First-principles data

MgZn7S5Se3 in P3m1, As substituting for S (site 5 of 5), 1 in 15 by HSE (remark: doubtful: the run may have ended in a false, metastable or unconverged electronic or spin state) -> theoretical maximum bandgap in the neighbourhood of the Fermi energy 2.435 eV
Al₂SSe₂ in I4₁md, no. 109, Sb_S, 1 out of 6 by HSE (remark: doubtful) -> theoretical maximum bandgap in the neighbourhood of the Fermi energy 1.490 eV
Ba₆Ni₅O₁₅ in R32, no. 155 by SCAN -> theoretical maximum bandgap in the neighbourhood of the Fermi energy 0.950 eV, theoretical energy separation between the highest filled and lowest empty states 0.950 eV
CsAgZrF₆ in P312, no. 149, neutral Arᵢ, supercell of 27 atoms by r²SCAN+rVV10 -> theoretical maximum bandgap in the neighbourhood of the Fermi energy 3.871 eV, theoretical energy separation between the highest filled and lowest empty states 3.871 eV
TiS₂ in I4₁/amd, no. 141, Ga_Ti, 1 out of 8 by HSE -> theoretical maximum bandgap in the neighbourhood of the Fermi energy 0.416 eV, theoretical energy separation between the highest filled and lowest empty states 0.000 eV; vs lab value: undoped TiS2 (1T, P-3m1): band gap = 0.17 eV
LiAgGa₂Se₄ in I-4, no. 82 by r²SCAN50 -> theoretical maximum bandgap in the neighbourhood of the Fermi energy 4.778 eV, theoretical energy separation between the highest filled and lowest empty states 4.778 eV; vs lab value: Li0.5Ag0.5GaSe2 (alloy, I-42d): band gap = 2.2 eV
Cd₆SeTe₅ in P1, no. 1, neutral V_Te (site 4 of 5), supercell of 24 atoms by HSE -> theoretical maximum bandgap in the neighbourhood of the Fermi energy 1.513 eV, theoretical energy separation between the highest filled and lowest empty states 1.513 eV
In₂GaN₃ in P31m, no. 157, neutral In_Ga, supercell of 36 atoms by TASK -> theoretical maximum bandgap in the neighbourhood of the Fermi energy 0.997 eV, theoretical energy separation between the highest filled and lowest empty states 0.997 eV